First-principles data

compound & symmetry & system & theory & remark & result & observed \\
\hline
GaP & R-3m, No. 166 & neutral Ga-on-P antisite (Ga_P), 28-atom cell, Ga-rich & DFT (PBEsol) & - & formation energy 1.25 eV & - \\
Ge3SiO8 & C2/m, No. 12 & neutral Si vacancy defect (Vac_Si), 48-atom cell & r2SCAN meta-GGA & - & net spin moment of the cell 4 μB; largest spin moment on one atom 0.643 μB & - \\
SnGe3S2Se2 & Pm, No. 6 & 2D sheet, 2 layers & DFT-LDA & doubtful & electron affinity 4.06 eV & - \\
Ti2NP & R-3m, No. 166 & - & DFT (PBE) & doubtful: the average over energy may be far from the value at the Fermi level itself, and can even change the other way & density of states within about 0.4 eV of the Fermi level 0.450 states/eV per atom & - \\
Li3Al2 & R-3m, No. 166 & Al-site Cd (Cd_Al), under +1% of biaxial strain in the (0001) plane ({111} on the underlying cubic axes), 1 in 14 & DFT (PBEsol) & - & lattice constant a 4.486 Å; lattice constant c 14.06 Å; mean distance from the doped site to its 14 nearest neighbours 2.956 Å; change in volume per atom -0.210 % & - \\
NiSi & - & (001) slab, about 8 Å thick, with Ti for the outermost Ni & r2SCAN+SOC & - & work function 3.77 eV & - \\
(10-10)-oriented MgS surface & P63mc, No. 186 & 10.5 Å film & DFT (PBEsol) & doubtful: it includes the strain energy of another functional's geometry & surface energy 0.90 J/m2 & - \\
wurtzite CdS & P63mc & - & BLYP & - & calculated band gap 1.14 eV & band gap 2.5 eV \\
Sb4S3Te3 & Cm, No. 8 & - & MACE-MPA-0+D3(BJ) (machine-learned potential) & - & bulk modulus 44 GPa & - \\
(010)-oriented Al6P2As3Sb surface & Cm, No. 8 & 6.1 Å film & DFT (PBEsol) & - & ionization energy 5.34 eV & - \\
(001)-oriented TiGe2O6 surface & C2, No. 5 & 5.9 Å film & DFT (PBEsol) & doubtful: it includes the strain energy of another functional's geometry & surface energy 1.57 J/m2 & - \\
cubic ScF3 & - & - & DFT (PBE) & - & calculated widest gap near the Fermi level 6.141 eV; calculated gap between filled and empty levels 6.141 eV & - \\
(11-20)-oriented NiCuAl3 surface & P-3m1, No. 164 & 4.1 Å film & SevenNet-l3i5 (machine-learned potential) & - & surface energy 1.34 J/m2 & - \\
orthorhombic perovskite LaInO3 & - & - & PBE0@PBE & - & calculated band gap 4.76 eV & - \\
(010)-oriented TaW2Mo3 surface & Cmm2, No. 35 & 9.0 Å film & EAM (force field) & - & surface energy 2.27 J/m2 & - \\
full-Heusler TiCo2Sn & - & - & DFT (PBE) & doubtful: the average over energy may be far from the value at the Fermi level itself, and can even change the other way & spin polarisation near the Fermi level 51.15 % & - \\